{"compound": "Ba₃GeS₄O", "space_group": "R3m, rhombohedral", "method": "DFT-PBEsol", "bulk modulus [GPa]": 43}
{"compound": "CaMg2H6", "space_group": "P4/mmm", "system": "+0.8% biaxial strain in the (110) plane", "method": "hybrid DFT (HSE06)", "calculated band gap [eV]": 3.46}
{"compound": "Cd₂SnS₂Te", "space_group": "P3m1, trigonal", "method": "DFT (r2SCAN)", "density [g/cm³]": 4.715, "mean distance to the nearest neighbour [Å]": 2.649, "lattice constant a [Å]": 4.372, "lattice constant c [Å]": 11.39, "mean distance from the Sn site to its 4 nearest neighbours [Å]": 2.899}
{"compound": "PbGeO₄", "space_group": "Pnc2, orthorhombic", "method": "DFT (r2SCAN)", "volume [Å³ per atom]": 11.4}
{"compound": "ZrRu2N3", "space_group": "P4/mmm", "method": "DFT-PBEsol", "density of states within about 0.4 eV of the Fermi level [states/eV per atom]": 0.905, "spin polarisation near the Fermi level [%]": -3.99, "largest spin moment on one atom [μB]": 0.390}
{"compound": "Sc₃Ru₂Rh", "space_group": "P3̄m1, trigonal", "method": "PET-OMAD-S (machine-learned potential)", "shear modulus (Hill average) [GPa]": 59.70, "Young's modulus (Hill average) [GPa]": 156.8, "highest zone-centre vibration of the computed cell [cm⁻¹]": 254.5, "energy of mixing from ScRh and ScRu in the Pm-3m structure [meV/atom]": -26.72, "Poisson's ratio (Hill average)": 0.314, "longitudinal speed of sound in a polycrystal [km/s]": 5.360}
{"compound": "Mg2AuRh", "space_group": "P4/mmm", "method": "DFT (r2SCAN)", "resistivity times mean free path, ρλ (along c) [10⁻¹⁶ Ω m²]": 13.86}
{"compound": "ZnIn₂SnN₄", "space_group": "I4̄, tetragonal", "system": "lattice parameters set to ZnGa₂SnN₄ values", "method": "AM05", "remark": "doubtful: the gap is so narrow that the bands may be crossed or inverted", "calculated band gap [eV]": 0.09}
{"compound": "Ba2TiS2Te2", "space_group": "I4/mmm", "method": "DFT (r2SCAN)", "calculated band gap [eV]": 0.00}
{"compound": "Ca₃SiO", "space_group": "Imma, orthorhombic", "system": "biaxial ε_∥ = -1%, (001) plane", "method": "PET-MAD-S 1.6 (machine-learned potential)", "energy relative to the unstrained cell [meV/atom]": 1.923, "mean in-plane stress, positive in tension [GPa]": -1.520}
{"compound": "In₂GaAlAsSb₃", "space_group": "Cm, monoclinic", "method": "PET-OMAD-S+D3(BJ) (machine-learned potential)", "bulk modulus [GPa]": 52}
{"compound": "InAlP2", "space_group": "P-4m2", "system": "+1.5% biaxial strain in the (100) plane", "method": "r2SCANh", "calculated band gap [eV]": 2.14, "measured": "In0.5Al0.5P (zincblende random alloy, F-43m): smallest direct gap 2.6 eV (film, low-temperature optical absorption)"}